Simulation summary

We ran BLYP on L21 Ru2MnGe and found that its Mn spin moment is 3.07 Bohr magnetons. Experimentally, it has an ordered moment of 3.8 μB (for Mn, neutron diffraction).

When tetragonal spinel ZnMn2O4 is calculated with r²SCANh, the Mn spin moment is 3.29 Bohr magnetons.

We ran vdW-DF-cx on Mn3Si (space group Fm-3m) and found that its Mn spin moment is 2.02 Bohr magnetons. In experiments on it, the ordered moment is 1.72 μB (D0_3, for Mn, 4.2 K, C site).

When scacchite (MnCl2) is calculated with B3LYP (remark: it relaxed far from the starting structure), the Mn spin moment is 4.50 Bohr magnetons.

When Heusler Mn2VGa (space group Fm-3m) is calculated with revTPSS, the Mn spin moment is 1.40 Bohr magnetons and the V spin moment is 0.78 Bohr magnetons. Measurements on Mn2VGa (Fm-3m) find an ordered moment of 1.28 μB (for Mn, with roughly 8% anti-site disorder, at 6 K, by neutron diffraction) and an ordered moment of 0.7 μB (for V, with roughly 8% anti-site disorder, at 6 K, by neutron diffraction).

We ran PBE+D3 on β-MnB and found that its Mn spin moment is 1.75 Bohr magnetons.

We ran B3LYP on Cu2MnIn (space group Fm-3m) and found that its Mn spin moment is 4.24 Bohr magnetons.

We ran PBE+U on α-MnMoO4 (space group C2/m) and found that its Mn spin moment is 4.21 Bohr magnetons.

We ran revPBE+D3 on MnAl2O4 spinel (remark: D3 may have made this false) and found that its Mn spin moment is 3.85 Bohr magnetons. As measured, MnAl2O4 (Fd-3m) has an ordered moment of 3.3 μB (spinel, for Mn, neutron diffraction).

We ran revPBE on Mn2ZnAs2 (space group P-3m1) and found that its Mn spin moment is 3.08 Bohr magnetons.

When hexagonal Mn5Si3 (space group P63/mcm) is calculated with PBEsol, the Mn spin moment is 1.75 Bohr magnetons. Measurements on it find an ordered moment of 2.3 μB (for Mn, the largest of the sites' moments).

When half-Heusler MnIrSn is calculated with optB86b-vdW, the Mn spin moment is 3.47 Bohr magnetons.

We ran revPBE+D3 on MnSiO3 clinopyroxene (remark: D3 may have made this false) and found that its Mn spin moment is 4.09 Bohr magnetons.

We ran r²SCAN+D3 on iseite (Mn2Mo3O8) (remark: D3 may have made this false) and found that its Mn spin moment is 4.05 Bohr magnetons and its Mo spin moment is 0.01 Bohr magnetons. In experiments on it, the ordered moment is 4.2 μB (for Mn, 2 K, neutron powder diffraction).

We ran rVV10 on K2Mn(SO4)2·2H2O (space group P-1) and found that its Mn spin moment is 4.16 Bohr magnetons.

We ran r²SCAN+rVV10 on manganese bromide (MnBr2) (space group P-3m1) and found that its Mn spin moment is 4.49 Bohr magnetons. When it is measured, the ordered moment is 5 μB (CdI2 type, for Mn).

We ran r²SCAN+rVV10 on Mn1 P1 Se3 (space group R-3) and found that its Mn spin moment is 4.38 Bohr magnetons. Measurements on it find an ordered moment of 4.666 μB (layered rhombohedral, powder, for Mn, 15 K, neutron magnetic PDF).

When full-Heusler Ru2MnSi is calculated with HSEsol, the Mn spin moment is 3.61 Bohr magnetons.

When B20 MnSi is calculated with PBE+D3, the Mn spin moment is 0.95 Bohr magnetons. When it is measured, the ordered moment is 0.4 μB (cubic B20, for Mn, helimagnetic ordered state).

When rhodochrosite (MnCO3) (space group R-3c) is calculated with RPBE, the Mn spin moment is 4.27 Bohr magnetons. Experiment gives MnCO3 (R-3c) an ordered moment of 5 μB (calcite, for Mn).

When cubic TlMnCl3 is calculated with r²SCAN+D4, the Mn spin moment is 4.36 Bohr magnetons. In the lab, TlMnCl3 (phase not stated) shows an ordered moment of 4.7 μB (for Mn, 77 K).

We ran r²SCAN+D4 on CaMn2O4 marokite and found that its Mn spin moment is 3.18 Bohr magnetons. As measured, it has an ordered moment of 3.6 μB (orthorhombic, for Mn, 4.2 K).

When manganese oxide (Mn2O3) (space group Pbca) is calculated with revPBE+D3 (remark: D3 may have made this false), the Mn spin moment is 3.23 Bohr magnetons. Experiment gives Mn2O3 (Pbca) an ordered moment of 3.3 μB (for Mn, 2 K, neutron powder diffraction).

We ran rev-vdW-DF2 on MnWO4 (space group P2/c) and found that its Mn spin moment is 3.89 Bohr magnetons. When it is measured, the ordered moment is 4.6 μB (for Mn, at a low temperature, by neutron powder diffraction, on a polycrystal).

When Heusler Mn2VAl is calculated with r²SCAN, the Mn spin moment is 3.30 Bohr magnetons and the V spin moment is 2.03 Bohr magnetons. When Mn2VAl (Fm-3m) is measured, the ordered moment is 1.5 μB (for Mn, give or take 0.3, by neutron diffraction) and the ordered moment is 0.9 μB (for V, by neutron diffraction).

When chalcopyrite MnGeAs2 is calculated with optB88-vdW, the Mn spin moment is 3.69 Bohr magnetons.

When barium manganese oxide (BaMnO3) (space group P63mc) is calculated with BEEF-vdW, the Mn spin moment is 2.32 Bohr magnetons. In experiments on BaMnO3 (hexagonal, P63/mmc), the ordered moment is 3 μB (for Mn, 1.8 K).

When intermetallic MnPt (space group P4/mmm) is calculated with rVV10, the Mn spin moment is 3.63 Bohr magnetons. When it is measured, the ordered moment is 4.3 μB (powder, for Mn, 295 K, neutron diffraction).

When tephroite (Mn2SiO4) is calculated with vdW-DF3-opt2, the Mn spin moment is 4.11 Bohr magnetons. Experimentally, Mn2SiO4 (Pnma) has an ordered moment of 4.33 μB (tephroite, single crystal, for Mn, 20 K, M2 site, antiferromagnetic component, in applied magnetic field, polarized neutron diffraction).

We ran optB88-vdW on BaMn2As2 (space group I4/mmm) and found that its Mn spin moment is 3.34 Bohr magnetons. Experiment gives BaMn2As2 (I4/mmm) an ordered moment of 3.9 μB (ThCr2Si2 type, for Mn).

We ran revPBE+D3 on cubic perovskite KMnF3 and found that its Mn spin moment is 4.16 Bohr magnetons. As measured, it has an ordered moment of 5 μB (perovskite, for Mn).

We ran AM05 on manganese tantalum oxide (Mn3Ta2O8) (space group I41/a) and found that its Mn spin moment is 4.03 Bohr magnetons.